Computed values

Formula & Symmetry & System & Functional & Remark & Maximum zone-center phonon frequency (no LO-TO splitting) [cm-1] & experiment \\
\hline
RuTe2 & Pa-3 & at 2 GPa & PBEsol & without LO-TO splitting & 244 & RuTe2 (Pa-3) at ambient pressure: highest zone-centre phonon = 247 cm⁻¹ (single crystal, 80 K, far-infrared reflectance peak) \\
As$_{2}$AuLaZn & P3m1 & - & HSE06 & without LO-TO splitting & 186 & - \\